Computed values

SrSn4 (space group Cmcm) by hybrid DFT (HSE06) → theoretical band gap 0.0 eV [observed: band gap = 0 eV (a metal, no gap)]
Al5Cu2Ag (space group Cm, No. 8), Ge-for-Al substitution (next to 3 Ag, 5 Al and 5 Cu), 1 in 15 by DFT (LDA) → density of states within about 0.4 eV of the Fermi level 0.295 states/eV per atom
AuPtTi (space group I4mm, No. 107), (110)-oriented surface, 9.4 Å film by DFT-PBEsol → work function 4.8 eV
Co2CuAg4Al (space group P4mm) by DFT-PBEsol → volume 14 Å³ per atom
Cu2Mg2Ca (space group C2/m, No. 12), (010)-oriented surface, 8.1 Å film by HSE12s (remark: doubtful: it includes the strain energy of another functional's geometry) → surface energy 0.8 J/m²
InAu2Hf (space group Fm-3m, No. 225) by HLE17 → density of states within about 0.4 eV of the Fermi level 0.372 states/eV per atom
B3PAsSb (space group Cm, No. 8), (010)-oriented surface, 6.8 Å film by DFT (r2SCAN) → mean distance to the nearest neighbour 1.994 Å, distance between the film's outermost nuclei 5.710 Å, shortest distance between two atoms 1.902 Å
Rb2HOBr (space group P21/m, No. 11), (010)-oriented surface, 4.4 Å film by DFT (LDA) → ionization potential 5.0 eV